At the PBE+D3(BJ) level, Mo3ReS5Se3 in P3m1, trigonal (-0.8% biaxial strain in the (0001) plane) shows a mean atomic volume of 17.9 Å3/atom.
According to PET-OMAD-S (machine-learned potential), Ga5AlN6 in Cm, monoclinic (-2.4% biaxial strain in the (001) plane) has a mean atomic volume of 10.8 Å3/atom.
At the r2SCAN level, Sc5AlN6 in C2/m, monoclinic (+2.25% uniaxial strain along [100]) shows a mean atomic volume of 11.1 Å3/atom.
According to PBE+U, K2FeAs2O7 in P-421m has a mean atomic volume of 17.6 Å3/atom.
According to PBEsol, InGaN2 in P3m1, trigonal (+3% biaxial strain in the (0001) plane) has a mean atomic volume of 14.0 Å3/atom.
At the PBEsol level, Y2GaVO7 in Cm, monoclinic (-0.75% uniaxial strain along [010]) shows a mean atomic volume of 14.2 Å3/atom.
At the GFN1-xTB (tight binding) level, Sn4Ge3C in P-43m, cubic (at 3 GPa) shows a mean atomic volume of 23.1 Å3/atom.
In experiments on MgLa (Pm-3m), the volume is 31.05 Å³/atom (diffraction). At the PBEsol level, B2 MgLa shows a mean atomic volume of 29.8 Å3/atom.
According to PBE, CaBaS2 in R-3m, rhombohedral has a mean atomic volume of 28.2 Å3/atom.
Experimentally, MgB2 (P6/mmm) at ambient pressure has a volume of 9.68 Å³/atom (diffraction). At the PBE level, AlB2-type MgB2 in P6/mmm (at 3 GPa) shows a mean atomic volume of 9.4 Å3/atom.
According to AM05, Cu3Au-type AuAg3 has a mean atomic volume of 16.5 Å3/atom.
According to PET-MAD-S 1.6+D3(BJ) (machine-learned potential), KCsClI in P4/mmm (at 1 GPa) has a mean atomic volume of 42.4 Å3/atom.
According to rev-vdW-DF2, TaSnPt2Te8 in P2/m, monoclinic has a mean atomic volume of 27.8 Å3/atom.
At the PBEsol level, TiVSi2 in Immm, orthorhombic (+3% uniaxial strain along [001]) shows a mean atomic volume of 13.4 Å3/atom.
As measured, SiC (P63mc) has a volume of 10.34 Å³/atom (diffraction). At the PET-OMat-S+D3(BJ) (machine-learned potential) level, 2H-silicon carbide in P63mc, hexagonal shows a mean atomic volume of 10.3 Å3/atom.
As measured, Sn (Fd-3m) has a volume of 34.19 Å³/atom (diffraction). According to PBE, α-Sn in Fd-3m has a mean atomic volume of 37.2 Å3/atom.
According to PBE, HfTi3MoN5 in R3m, rhombohedral has a mean atomic volume of 10.1 Å3/atom.
According to PBEsol, WMoO6 in P21, monoclinic has a mean atomic volume of 13.8 Å3/atom.
According to PBEsol, Hf3TaTi2N6 in C2/m has a mean atomic volume of 10.6 Å3/atom.
At the r2SCAN level, CuAlTi2O6 in R3, rhombohedral (-3% uniaxial strain along [1-100]) shows a mean atomic volume of 9.7 Å3/atom.
According to PET-OMat-S (machine-learned potential), CuAlCr4S8 in F-43m, cubic has a mean atomic volume of 17.6 Å3/atom.
According to rev-vdW-DF2, PbTiBr6 in P312 has a mean atomic volume of 32.8 Å3/atom.
According to PBE, In3AlSb3As in Pmmm, orthorhombic (+0.8% uniaxial strain along [100]) has a mean atomic volume of 26.5 Å3/atom.
At the rigid-ion Morse (force field) level, MgZnO2 in R3m, rhombohedral (at 4 GPa) shows a mean atomic volume of 11.6 Å3/atom.